First-principles data

crystal; space group; case; measured; theory; remark; result
SnHgNa2; F-43m; Va_Sn^{×}, supercell size: 32 atoms, reference: pure elements; -; PET-OMAD-S (machine-learned potential); -; E_f 0.65 eV
BNbO4; I41/amd; -; volume 8.81 Å³/atom (diffraction); SevenNet-0 (machine-learned potential); -; atomic volume 9.2 Å³/atom
NiAs-type VP; P63/mmc; (10-10) surface, 8.0 Å film; -; GGA-PBEsol; -; work function 4.84 eV
Al5CuW2; Cmmm; Cr_W (next to 12 Al), 25% Cr-doped, under +1.6% (110) epitaxial strain; -; r²SCAN; -; "DOS within ~0.4 eV of EF 0.288 states/eV per atom; spin polarization near EF -6.96 %; net spin magnetization integrated over the cell 2.293 Bohr magnetons; largest local magnetic moment (spin contribution) 2.737 Bohr magnetons"
Ga6TeSe3S2; Cm; isolated sheet, 1-layer; -; HSE06@PBE; doubtful; VBM depth below vacuum 6.43 eV
Sn3GeSi2N8; Pm; Si_Sn^{×} (site 2 of 3), 28-atom simulation cell; -; GGA-PBE; -; "calculated width of the largest electronic gap close to EF 1.465 eV; calculated HOMO-LUMO energy gap ΔEHL 1.465 eV"
ordered Mg0.5Zn0.5Se (11-20) surface; P3m1; 6.2 Å thick film; -; HSE06@PBE; -; calculated smallest direct gap 3.361 eV
AlBAs2; R3m; Si_B, on 1 of 7 sublattice sites; -; GGA-PBE; -; "a 3.779 angstrom; unit-cell parameter c 18.75 angstrom; average distance from the dopant site to its 4 nearest neighbors 2.480 angstrom; ΔV_atom/V_atom 3.342 %"
ordered Hf0.25Zr0.75 (11-20) surface; P-6m2; 9.5 Å thick film; -; GGA-PBEsol; -; "mean NN distance 3.012 angstrom; distance between the top and bottom atomic planes of the slab 7.713 angstrom; minimum interatomic distance 2.983 angstrom"
GaTaC2; R3m; (11-20) surface, 8.6 Å film; -; PBE0@PBE; -; electron affinity 3.06 eV
PdPtGeSi; Pmn21; -; -; LDA; -; DOS within ~0.2 eV of EF 0.255 states/eV per atom
RhLaGe3 (100) surface; I4mm; 6.7 Å thick film; -; GGA-PBE; doubtful; DOS within ~0.2 eV of EF 0.378 states/eV per atom
ZnYAsO (100) surface; P4/nmm; 4.0 Å thick film; -; GGA-PBE; -; "mean NN distance 2.283 angstrom; distance between the top and bottom atomic planes of the slab 2.802 angstrom; minimum interatomic distance 2.122 angstrom"
MoTi3Si4; Pmmm; Mo_Ti^{×} (site 3 of 3), 32-atom supercell, -1.5% in-plane biaxial strain, (010)-oriented in the ordered crystal's frame; -; GGA-PBE; -; DOS within ~0.4 eV of EF 0.625 states/eV per atom
rutile SnO2; -; -; volume 11.91 Å³/atom (diffraction); PET-OMat-S (machine-learned potential); -; atomic volume 12.6 Å³/atom
Li4SiO4; Cmcm; -; Li4SiO4 (P21/m): Young's modulus 138 GPa (ceramic), Poisson's ratio 0.24 (polycrystal, 293 K, 10% porosity); rigid-ion Morse (force field); -; "Hill-averaged shear modulus GH 44.26 GPa; VRH-averaged elastic modulus E 118.2 GPa; highest Γ-point phonon frequency of the simulation cell 911.6 1/cm; Poisson's ratio νH in the Hill approximation 0.336; longitudinal sound speed in the polycrystalline material 8.647 km/s; aggregate shear-wave velocity VS 4.298 km/s"
ordered InP0.5As0.5; P-4m2; Va_In^{×}, supercell size: 32 atoms, reference: pure elements; -; SCAN; doubtful: it includes the strain energy of another functional's geometry; E_f 3.75 eV
K3SbSe4; R3c; -; -; GGA-PBE; -; "calculated width of the largest electronic gap close to EF 1.541 eV; calculated HOMO-LUMO energy gap ΔEHL 1.429 eV"
MoSSe; P63mc; isolated sheet, thickness of 4 layers; MoSSe (P3m1): optical gap 1.78 eV (film, 1 layer, 0 K, photoluminescence of the neutral exciton); TPSS; -; calculated band gap 0.00 eV
rhombohedral GeSe; -; isolated sheet, thickness of 5 layers; GeSe (Pnma): work function 5.27 eV (photoemission); rSCAN; doubtful; work function 5.32 eV
SnGeSi (001) surface; C2/m; H-capped slab of thickness 16.0 Å; -; GGA-PBE; -; calculated smallest direct gap 0.738 eV
GaIn2PAs2; P3m1; -; -; SevenNet-0 (machine-learned potential); -; incompressibility 50 GPa
ordered Ga0.5Al1.5O3; R-3; -; -; MACE-MPA-0 (machine-learned potential); -; atomic volume 9.0 Å³/atom
CaGe2 (11-20) surface; P-3m1; 18.3 Å thick film; -; GGA-PBE; -; "mean NN distance 2.724 angstrom; distance between the top and bottom atomic planes of the slab 16.77 angstrom; minimum interatomic distance 2.514 angstrom"
InP (110) surface; -; 22.8 Å thick film; electron affinity 4.4 eV ((110) face, derived from the photoelectric threshold); HSE06@PBE; -; electron affinity 3.97 eV
PtTiSi (010) surface; Pnma; 7.6 Å thick film; -; GGA-PBE; -; "mean NN distance 2.466 angstrom; distance between the top and bottom atomic planes of the slab 6.076 angstrom; minimum interatomic distance 2.360 angstrom"
AlB3P2As2; R3m; Ge_As (3-fold site), on 1 of 8 sublattice sites; -; LDA; -; "a 3.382 angstrom; unit-cell parameter c 34.45 angstrom; average distance from the dopant site to its 3 nearest neighbors 2.057 angstrom; ΔV_atom/V_atom -0.713 %"
BiSbTe3; R3m; sheet, 1 layer; -; r2SCAN+rVV10; doubtful; electron affinity 4.22 eV
ZrSiC2 (11-20) surface; P3m1; 6.6 Å thick film; -; LDA; -; electron affinity 3.96 eV
orthorhombic SnAg3 (100) surface; -; 7.3 Å thick film; -; PET-OMat-S (machine-learned potential); -; surface energy per unit area 0.55 J/m²
alpha-AlLiO2 (11-20) surface; -; 4.2 Å thick film; -; GGA-PBE; -; "mean NN distance 1.862 angstrom; distance between the top and bottom atomic planes of the slab 2.824 angstrom; minimum interatomic distance 1.755 angstrom"
YOI; P4/nmm; -; -; PBE+D3(BJ); -; "mean high-frequency relative permittivity 4.919; long-wavelength refractive index n∞ averaged over polarisation directions 2.218; double refraction (ne − no) -0.184"